We ran SCAN on L12 Rh$_{3}$Hf and found that its electronic DOS in a window of about ±0.2 eV centered on the Fermi energy is 0.763 states/eV per atom and its mean magnitude of the group velocity on the Fermi surface is 4.751 10⁵ m/s.
We ran r2SCAN+rVV10 on PtNiTe2 (space group R3m) (+0.75% biaxial strain in the (0001) plane) and found that its electronic DOS in a window of about ±0.2 eV centered on the Fermi energy is 0.494 states/eV per atom and its mean magnitude of the group velocity on the Fermi surface is 7.312 10⁵ m/s.
When face-centered cubic aluminum is calculated with r²SCAN, the electronic DOS in a window of about ±0.2 eV centered on the Fermi energy is 0.349 states/eV per atom, the mean magnitude of the group velocity on the Fermi surface is 15.40 10⁵ m/s, the shear modulus (VRH average) is 45.03 GPa, the Hill Young's modulus E$_{H}$ is 116.2 GPa, the elastic constant C$_{11}$ is 144.7 GPa and the elastic constant C$_{12}$ is 66.58 GPa. When it is measured, the shear modulus is 27 GPa (291 K), the Young's modulus is 72 GPa (pure, soft), the C11 is 108 GPa (fcc, single crystal, 298 K) and the C12 is 61 GPa (single crystal, 300 K).
We ran PBE on WMo (space group R-3m) and found that its electronic DOS in a window of about ±0.2 eV centered on the Fermi energy is 0.780 states/eV per atom.
We ran r²SCAN on TaNb$_{2}$CN$_{2}$ (space group P3m1) and found that its electronic DOS in a window of about ±0.2 eV centered on the Fermi energy is 0.383 states/eV per atom.
When B2 nickel monoaluminide (space group Pm$\bar{3}$m) is calculated with PBE, the electronic DOS in a window of about ±0.2 eV centered on the Fermi energy is 0.425 states/eV per atom, the mean magnitude of the group velocity on the Fermi surface is 7.258 10⁵ m/s, the shear modulus (VRH average) is 71.68 GPa, the Hill Young's modulus E$_{H}$ is 186.9 GPa, the elastic constant C$_{11}$ is 204.4 GPa and the elastic constant C$_{12}$ is 136.1 GPa. When it is measured, the shear modulus is 71.5 GPa (B2, 298 K), the Young's modulus is 206 GPa (B2), the C11 is 212 GPa (B2, single crystal, 298 K) and the C12 is 143.2 GPa (single crystal).
When VTiSi2 (space group Cmmm) is calculated with vdW-DF-cx, the electronic DOS in a window of about ±0.2 eV centered on the Fermi energy is 0.641 states/eV per atom.
When W2ZrS6 (space group P3m1) is calculated with GFN1-xTB (tight binding), the electronic DOS in a window of about ±0.2 eV centered on the Fermi energy is 0.145 states/eV per atom.
We ran r²SCAN on Y$_{2}$NiO$_{4}$ (space group I4/mmm) and found that its electronic DOS in a window of about ±0.2 eV centered on the Fermi energy is 0.056 states/eV per atom, its spin polarization near the Fermi level is -4.34 % and its largest local magnetic moment (spin contribution) is 1.644 Bohr magnetons.
We ran PBE on OsMoTa$_{2}$ (space group Fm$\bar{3}$m) (+3% isotropic strain within the (001) plane) and found that its electronic DOS in a window of about ±0.2 eV centered on the Fermi energy is 0.290 states/eV per atom, its mean magnitude of the group velocity on the Fermi surface is 4.646 10⁵ m/s, its E$_{strain}$ is 47.80 meV atom⁻¹ and its average in-plane normal stress (+ tensile, − compressive) is 14.91 GPa.
We ran revPBE on AlTaS4 (space group Cmmm) (+2% uniaxial strain along [100]) and found that its electronic DOS in a window of about ±0.2 eV centered on the Fermi energy is 0.162 states/eV per atom.
When VZrSe$_{2}$Te$_{2}$ (space group Pm) is calculated with PBE+D3(BJ), the electronic DOS in a window of about ±0.2 eV centered on the Fermi energy is 0.520 states/eV per atom, the spin polarization near the Fermi level is 56.08 % and the largest local magnetic moment (spin contribution) is 1.338 Bohr magnetons.